First-principles data

## U2AgBa3S9 (P3m1)
r²SCAN+rVV10 results
calculated smallest direct gap: 0.62 eV

## AgZnAsO4 (I-4)
GW (G0W0@r²SCAN) results
calculated smallest direct gap: 4.43 eV
renormalisation factor Z at the valence-band maximum: 0.77
Z(CBM): 0.83
calculated band gap including spin-orbit coupling: 3.73 eV
calculated spin-orbit-corrected direct band-gap energy: 4.37 eV

## CoBa2N2 (I4/mmm)
HSE06 results
calculated smallest direct gap: 1.86 eV

## elpasolite caesium silver antimony chloride, on the r2SCAN+rVV10 structure
G0W0@r²SCAN results
calculated smallest direct gap: 3.98 eV

## Lu2Sr3O6 (I4/mmm)
GW (G0W0@r²SCAN) results
calculated smallest direct gap: 5.06 eV
calculated band gap including spin-orbit coupling: 4.79 eV
calculated spin-orbit-corrected direct band-gap energy: 4.81 eV

## DyCuS2 (Pnma)
GW (G0W0@r²SCAN) results
remark: 4f levels left out
calculated smallest direct gap: 2.84 eV

## Ni2Y2O7 (Fd-3m)
GW (G0W0@r²SCAN) results
calculated smallest direct gap: 1.48 eV
calculated band gap including spin-orbit coupling: 1.34 eV
calculated spin-orbit-corrected direct band-gap energy: 1.46 eV

## AlInAg2Se4 (I-4)
GW (G0W0@r²SCAN) results
calculated smallest direct gap: 1.91 eV
calculated band gap including spin-orbit coupling: 1.87 eV
calculated spin-orbit-corrected direct band-gap energy: 1.87 eV

## Bi4Ni4Zr2Hf (I-42m)
GW (G0W0@r²SCAN) results
calculated smallest direct gap: 1.14 eV
renormalisation factor Z at the valence-band maximum: 0.75
Z(CBM): 0.72
calculated band gap including spin-orbit coupling: 0.59 eV
calculated spin-orbit-corrected direct band-gap energy: 0.97 eV

## In2CuAgTe2Se2 (C2)
GW (G0W0@HSE06) results
calculated smallest direct gap: 1.06 eV
calculated band gap including spin-orbit coupling: 0.95 eV
calculated spin-orbit-corrected direct band-gap energy: 0.95 eV

## CuErS2 (Pnma)
GW (G0W0@r²SCAN) results
remark: 4f levels left out
calculated smallest direct gap: 2.94 eV

## SrNiN (P42/mmc)
HSE06 results
calculated smallest direct gap: 0.27 eV

## CoEuF6 (P-1)
HSE06 results
calculated smallest direct gap: 4.27 eV

## KAg2SbS4 (I-42m), on the r2SCAN+rVV10 structure
G0W0@r²SCAN results
calculated smallest direct gap: 2.47 eV

## V2OF5 (P1)
GW (G0W0@r²SCAN) results
calculated smallest direct gap: 1.80 eV
calculated band gap including spin-orbit coupling: 1.73 eV
renormalisation factor Z at the valence-band maximum: 0.57
Z(CBM): 0.52

## LiCu3TiS4 (P-43m), on the r2SCAN structure
G0W0@PBE results
calculated smallest direct gap: 3.13 eV

## ZrRuIrGa (F-43m)
GW (G0W0@HSE06) results
calculated smallest direct gap: 0.13 eV

## SnHgCuAgSe4 (I-4)
GW (G0W0@HSE06) results
calculated smallest direct gap: 0.39 eV

## stannite copper cadmium tin selenide, on the HSE06 structure
G0W0@HSE06 results
calculated smallest direct gap: 0.93 eV
experimental value: band gap 0.89 eV

## Ce2H4Se (R-3m)
r²SCAN results
calculated smallest direct gap: 0.63 eV

## NbCuK2S4 (Fddd), on the r2SCAN+rVV10 structure
G0W0@PBE results
calculated smallest direct gap: 3.64 eV

## C5N2S3Cl3 (P2_1/c)
r²SCAN+rVV10 results
calculated smallest direct gap: 0.73 eV

## ZnO (F-43m)
GW (G0W0@r²SCAN) results
calculated smallest direct gap: 2.97 eV
calculated band gap including spin-orbit coupling: 2.94 eV
calculated spin-orbit-corrected direct band-gap energy: 2.94 eV
experimental value: band gap 3.27 eV (zinc blende)

## chalcopyrite CuGaTe2 (I-42d), on the r2SCAN+rVV10 structure
G0W0@r²SCAN results
calculated smallest direct gap: 1.41 eV
experimental value: band gap 1.24 eV (chalcopyrite, direct)